Calculated properties

Q: What does DFT (PBEsol) give for orthorhombic ordered Hf₀.₂₅Ti₀.₇₅O₂ in C222?
A: The average volume per atom is 12 Å3/atom.

Q: What does vdW-DF-cx give for a sheet of ordered GaSe₀.₅S₀.₅ (in-plane ε_xx = ε_yy = +4%) (remark: doubtful)?
A: The IP is 5.8 eV.

Q: What does DFT (PBE) give for LiAg2SbI6 in P4/m (remark: doubtful: the gap is so narrow that the bands may be inverted)?
A: The electron effective mass m* is 0.04 m_e.

Task: estimate the PET-OMat-S (machine-learned potential) result for trigonal Al₂Ga₃ScN₆ in P3m1 (pressurized to 2 GPa).
Answer: average volume per atom 12 Å3/atom

Task: estimate the DFT (PBEsol) result for cubic HgTe in F4̄3m.
Answer: average volume per atom 35 Å3/atom
When HgTe (F-43m) is measured, the volume is 33.85 Å³/atom (diffraction).

Task: estimate the DFT (PBEsol) result for Ni3N in P6322.
Answer: average volume per atom 10 Å3/atom

Task: estimate the PBE+rVV10L result for cubic ZrPbO₃ in Pm3̄m (using the PbTiO₃ cell parameters) (remark: without LO-TO splitting).
Answer: top zone-centre optical mode 777 cm^-1

Task: estimate the DFT (PBE) result for orthorhombic Pt₂YKAs₂ in Pmm2.
Answer: average volume per atom 22 Å3/atom

Q: What does LAK give for InAlAsN in Pmm2 (+1.5% biaxial strain in the (001) plane)?
A: The Fermi-surface average of v_F is 7.646 10⁵ m/s.

Task: estimate the rigid-ion Morse (force field) result for cubic TiBaO₃ ((111) plane strained biaxially by +2%).
Answer: strain energy E_s 11.49 meV per atom and mean in-plane stress σ_∥ (positive = tensile) 6.918 GPa

Task: estimate the PET-OMat-S (machine-learned potential) result for cubic Ru₃ScC in Pm3̄m.
Answer: longitudinal sound speed in the polycrystalline material 6.938 km/s, polycrystalline shear wave velocity 4.060 km/s and Debye temperature (elastic) 562.0 K

Q: What does DFT (PBEsol) give for tetragonal Zr₂PbBaO₆ in I4mm?
A: The average volume per atom is 15 Å3/atom.

Q: What does rev-vdW-DF2 give for monoclinic AuCoAs₄ in C2/m?
A: The crystallographic density D_x is 8.436 g/cm³, the avg. NN distance r_NN is 2.547 Å, the unit-cell edge length a is 11.61 Å, the unit cell dimension b is 2.790 Å, the unit cell dimension c is 7.110 Å and the angle β between the conventional lattice vectors a and c is 108.2 degrees.

Q: What does MS2 give for orthorhombic WZrC in Ima2?
A: The density of electronic states g(E) within roughly 0.2 eV on either side of the Fermi level is 0.444 states/eV per atom.

Task: estimate the DFT (PBEsol) result for monoclinic Ni₂CoIrSi₄ in Pm (using the IrPdNi₂Si₄ cell parameters).
Answer: density of electronic states g(E) within roughly 0.2 eV on either side of the Fermi level 0.353 states/eV per atom

Q: What does DFT (PBEsol) give for spinel Ga₂ZnO₄ in Fd3̄m (uniaxial strain ∥ [111]: +1.2%)?
A: The unit-cell edge length a is 8.369 Å, the crystallographic density D_x is 6.093 g/cm³, the avg. NN distance r_NN is 1.984 Å, the minimum first-shell distance around Zn is 1.975 Å, the first-shell Zn bond distance (max.) is 1.986 Å and the avg. transverse strain ε_T is -0.295 %.
Experiment gives unstrained Ga2ZnO4 (spinel, Fd-3m) a = 8.328 Å and a density of 6.08 g/cm³ (X-ray density).

Q: What does DFT (PBE) give for LaCrSn4 in Pmma?
A: The unit-cell edge length a is 8.530 Å, the unit cell dimension b is 4.408 Å and the unit cell dimension c is 8.108 Å.

Task: estimate the r2SCAN meta-GGA result for EuGe2-type BaSi₂ (pressurized to 1 GPa).
Answer: density of electronic states g(E) within roughly 0.2 eV on either side of the Fermi level 0.344 states/eV per atom

Q: What does r2SCAN meta-GGA give for rhombohedral Pd₂Ni₂Co in R3m?
A: The density of electronic states g(E) within roughly 0.2 eV on either side of the Fermi level is 1.121 states/eV per atom, the near-E_F spin polarization is -74.36 % and the maximum local spin moment is 2.100 μ_B.

Q: What does r2SCAN meta-GGA give for rock salt NaF in Fm3̄m (pressurized to 8 GPa)?
A: The calculated band gap is 8.1 eV.
As measured, NaF (NaCl structure, Fm-3m) at ambient pressure has a band gap of 11.6 eV.

Task: estimate the DFT (PBE) result for Cd2Zn2Se3Te in Pmm2 (+3.6% shear strain between [001] and [010]).
Answer: calculated direct gap E_g,dir 0.379 eV

Q: What does HSE06@PBE give for monoclinic ordered Sn₀.₅Si₀.₅O₂ in Pc ((001) in-plane biaxial strain of +4.5%, no out-of-plane cell relaxation)?
A: The calculated band gap is 5.0 eV.

Q: What does PET-OMAD-S (machine-learned potential) give for tetragonal ordered ZnGe₀.₂₅Si₀.₇₅N₂ in P4̄?
A: The E_f is -0.8 eV per atom.

Q: What does r2SCAN meta-GGA give for a sheet of WMoSeTe3?
A: The unit-cell edge length a is 3.502 Å, the unit cell dimension b is 6.054 Å, the avg. NN distance r_NN is 2.631 Å and the z_max − z_min of the atomic positions is 3.667 Å.

Q: What does DFT (PBEsol) give for tetragonal ordered In₀.₆Al₀.₄P in I4̄m2 ((001) plane strained biaxially by -2%)?
A: The unit-cell edge length a is 3.958 Å, the unit cell dimension c is 29.18 Å, the crystallographic density D_x is 4.020 g/cm³, the avg. NN distance r_NN is 2.443 Å, the minimum first-shell distance around P is 2.375 Å and the first-shell P bond distance (max.) is 2.520 Å.

Task: estimate the PET-MAD-S 1.6+D3(BJ) (machine-learned potential) result for monoclinic PtHfS₄ in P2/m ((100) plane strained biaxially by +1%).
Answer: average volume per atom 21 Å3/atom

Task: estimate the DFT-LDA result for orthorhombic ordered Hg₀.₅Cd₀.₅Se₀.₂₅S₀.₂₅Te₀.₅ in Pmm2.
Answer: first-shell Hg bond distance (max.) 2.772 Å

Task: estimate the DFT (PBEsol) result for Zn3InAlO6 in R3m (-3% biaxial strain in the (0001) plane).
Answer: unit-cell edge length a 3.156 Å, unit cell dimension c 42.43 Å, crystallographic density D_x 5.908 g/cm³, avg. NN distance r_NN 1.941 Å, minimum first-shell distance around Zn 1.954 Å and first-shell Zn bond distance (max.) 1.965 Å

Task: estimate the rSCAN result for t-HfO₂ ((001) plane strained biaxially by -3%).
Answer: strain energy E_s 41.90 meV per atom and mean in-plane stress σ_∥ (positive = tensile) -20.94 GPa

Q: What does PBEsol+SOC give for β′-AgZn in Pm-3m (-0.5% uniaxial strain along [111])?
A: The density of electronic states g(E) within roughly 0.2 eV on either side of the Fermi level is 0.249 states/eV per atom and the Fermi-surface average of v_F is 13.94 10⁵ m/s.

Q: What does r²SCAN+rVV10 give for Zr4S2Se3Te3 in P3m1 (remark: doubtful: the gap is so narrow that the bands may be crossed or inverted)?
A: The calculated band gap is 0.0 eV.

Q: What does r²SCAN0 give for TiSn3O6 in P4/mmm?
A: The calculated band gap is 3.3 eV.